{"formula": "Ti3PtZn2", "sg": "P-3m1", "xc": "PET-OMat-S (machine-learned potential)", "lowest optical phonon at the zone centre (negative if imaginary) [cm⁻¹]": 56.55}
{"formula": "orthorhombic GeS2 (germanium disulfide)", "sg": "Fdd2, #43", "case": "strained +1.5% in shear between [001] and [010]", "xc": "GGA-PBEsol", "lowest optical phonon at the zone centre (negative if imaginary) [cm⁻¹]": 29.01, "mean electronic relative permittivity": 4.749, "long-wavelength refractive index (mean over directions)": 2.179, "measured": "unstrained GeS2 (orthorhombic, Fdd2): refractive index 2.3 (single crystal, greatest principal value, yellow light)"}
{"formula": "tetragonal Cs3CdH5", "sg": "I4/mcm, #140", "xc": "r²SCAN+D4", "lowest optical phonon at the zone centre (negative if imaginary) [cm⁻¹]": 29.74, "mean electronic relative permittivity": 3.130, "long-wavelength refractive index (mean over directions)": 1.769, "birefringence (extraordinary less ordinary index)": 0.026}
{"formula": "SrAgZn2In", "sg": "Imm2", "xc": "GGA-PBEsol", "lowest optical phonon at the zone centre (negative if imaginary) [cm⁻¹]": 69.66, "electron-phonon coupling constant λ": 0.515, "electrons' mean free path at 300 K [nm]": 7.065}
{"formula": "tetragonal Ba2MoZnN", "sg": "P4/mmm, #123", "xc": "HISS", "remark": "doubtful", "lowest optical phonon at the zone centre (negative if imaginary) [cm⁻¹]": 30.20}
{"formula": "rhombohedral HfSnS2", "sg": "R-3m, #166", "xc": "r²SCAN", "lowest optical phonon at the zone centre (negative if imaginary) [cm⁻¹]": 33.21}
{"formula": "rhombohedral Ti2TaMo2", "sg": "R-3m, #166", "xc": "EAM (force field)", "lowest optical phonon at the zone centre (negative if imaginary) [cm⁻¹]": 128.8}
{"formula": "orthorhombic In2BAl2Sb5", "sg": "Imm2, #44", "xc": "GGA-PBEsol", "lowest optical phonon at the zone centre (negative if imaginary) [cm⁻¹]": 38.68}
{"formula": "trigonal GeSi6C", "sg": "P3m1, #156", "xc": "GFN1-xTB (tight binding)", "lowest optical phonon at the zone centre (negative if imaginary) [cm⁻¹]": 42.76}
{"formula": "alpha-SnS", "sg": "Pnma", "case": "at 1 GPa", "xc": "GGA-PBEsol", "lowest optical phonon at the zone centre (negative if imaginary) [cm⁻¹]": 38.45, "mean lattice thermal conductivity at 300 K [W/(m K)]": 2.279, "mean lattice thermal conductivity at 300 K with a single isotope of each element [W/(m K)]": 2.319, "measured": "SnS (Pnma) at ambient pressure: thermal conductivity 1.918 W/(m K) (polycrystal, 99% dense, 323 K, total conductivity from thermal diffusivity)"}
{"formula": "monoclinic In5P4Sb", "sg": "Cm, #8", "case": "uniaxial [100] strain of +3%", "xc": "r²SCAN", "lowest optical phonon at the zone centre (negative if imaginary) [cm⁻¹]": 45.02}
{"formula": "Al4Se3S3", "sg": "Cm", "case": "-0.5% uniaxial strain along [001]", "xc": "HSE06+D3(BJ)", "lowest optical phonon at the zone centre (negative if imaginary) [cm⁻¹]": 54.58}
{"formula": "tetragonal Mg3BN3 (magnesium boron nitride)", "sg": "P4/mmm, #123", "xc": "GGA-PBEsol", "lowest optical phonon at the zone centre (negative if imaginary) [cm⁻¹]": 144.8}
{"formula": "rhombohedral NaGeCl3", "sg": "R3c, #161", "case": "+2.25% equibiaxial strain in (0001), other strain components zero", "xc": "r²SCAN", "lowest optical phonon at the zone centre (negative if imaginary) [cm⁻¹]": 37.23, "mean electronic relative permittivity": 2.578, "long-wavelength refractive index (mean over directions)": 1.606, "birefringence (extraordinary less ordinary index)": -0.039}
{"formula": "Mg2YIr2", "sg": "I4/mmm", "case": "on the lattice of Mg2YFe2", "xc": "HSE", "lowest optical phonon at the zone centre (negative if imaginary) [cm⁻¹]": 40.12}
{"formula": "rhombohedral CrB3", "sg": "R-3m, #166", "xc": "r²SCAN", "lowest optical phonon at the zone centre (negative if imaginary) [cm⁻¹]": 293.8}